K2AcLuSe4 (P2/m) by HSE06 => calculated smallest direct gap 3.006 eV
NaTlS (P3m1) by N12-SX => calculated smallest direct gap 2.345 eV
KAg3TiSe4 (P-43m) by r2SCAN+D3(BJ)-ATM => calculated smallest direct gap 1.939 eV
Mg3CdO4 (P3m1), on the lattice of Mg3ZnO4 by PBEsol => calculated smallest direct gap 1.235 eV
CaZnOS (P6_3mc), under uniaxial strain of -0.75% in the [11-20] direction by HSE06 => calculated smallest direct gap 4.051 eV; vs experimental value: unstrained CaZnOS (hexagonal, P63mc): band gap = 3.7 eV
Na2HgSiS3Se (Cm) by HSE06 => calculated smallest direct gap 2.627 eV
RbZnP (P-6m2) by DSH => calculated smallest direct gap 1.573 eV
In5AlAs6 (P3m1), -2.25% uniaxial strain along [1-100], other dimensions held by r2SCAN => calculated smallest direct gap 0.399 eV
Ga2AlBP4 (Amm2) by r2SCANh => calculated smallest direct gap 1.762 eV
YNbO4 (C2/m) by HSE12 => calculated smallest direct gap 5.931 eV; vs experimental value: YNbO4 (monoclinic fergusonite, C2/c): band gap = 4.56 eV (powder, 300 K, diffuse reflectance)
CaMgC4 (Cmmm) by HSE12 => calculated smallest direct gap 4.106 eV
FrCsPb2F6 (Fm-3m), ε_biax = -0.8% in the (111) plane by r2SCAN => calculated smallest direct gap 3.156 eV
hexagonal GaS, [1-100], [11-20] shear strain component = +3.38% by SG4 => calculated smallest direct gap 1.730 eV; vs experimental value: unstrained GaS (P63/mmc): smallest direct gap = 2.83 eV (single crystal, 298 K, E0 reflection peak at zone centre, possibly excitonic, same for both polarizations)
MgCdPt2O6 (R3), on the lattice of MgZnPt2O6 by r2SCAN => calculated smallest direct gap 1.461 eV
RbNaTl2BrCl3 (Pm) by PBEsol => calculated smallest direct gap 3.181 eV
Ca4SeS2Te (Pmmm) by DD-r2SCANH => calculated smallest direct gap 3.388 eV
Hg2Cd4S3Se3 (P3m1) by GW (G0W0 from r2SCAN) => calculated smallest direct gap 0.830 eV
BaSrCdAs2 (Cmc2_1), ε_biax = -3% in the (001) plane by LDA => calculated smallest direct gap 0.411 eV
MgLa2HfO6 (R3) by HSE06 => calculated smallest direct gap 6.468 eV
SnGeO4 (Pnc2) by LAK => calculated smallest direct gap 2.546 eV
SnPb4Se2Te3 (R3m) by HISS => calculated smallest direct gap 0.770 eV
wurtzite-kesterite Ag2ZnSiS4, ε_biax = +3% in the (010) plane by r2SCAN => calculated smallest direct gap 2.208 eV; vs experimental value: unstrained Ag2ZnSiS4 (Pc): optical gap = 3.28 eV (at an unstated temperature, by diffuse reflectance spectroscopy)
weberite-type La3TaO7 (Cmcm), under uniaxial strain of +1% in the [100] direction by GW (G0W0 from r2SCAN) => calculated smallest direct gap 5.401 eV; vs experimental value: unstrained La3TaO7 (orthorhombic weberite, Cmcm): band gap = 4.6 eV
BaPdTe (F-43m), cell parameters taken from CaPdTe by HSE06 => calculated smallest direct gap 2.037 eV
Cs2CaI4 (I4/mmm), (001) plane strained biaxially by +1.6%, remaining dimensions unchanged by LDA => calculated smallest direct gap 3.567 eV
GeSi3C4 (P-4m2) by LDA => calculated smallest direct gap 1.445 eV
ScInN2 (I4_1/amd), at a pressure of 10 GPa by HSE06 => calculated smallest direct gap 3.186 eV
Cs2Li2SSe (P4mm) by r2SCAN => calculated smallest direct gap 2.851 eV
FrYO2 (P6_3/mmc) by HSE06 => calculated smallest direct gap 4.301 eV, hole effective mass (harmonic mean over directions) 0.849 m0, shear modulus (VRH average) 41.59 GPa, VRH Young's modulus 107.1 GPa, elastic stiffness constant C11 191.5 GPa, elastic stiffness constant C12 58.70 GPa
AgAuN4Te2 (P-1) by HSE06+D3 => calculated smallest direct gap 1.165 eV
Pb4S2SeTe (P4mm) by DD-RSH-CAM => calculated smallest direct gap 0.738 eV
ZrTiBr8 (P2) by B3LYP+SOC => calculated smallest direct gap 3.385 eV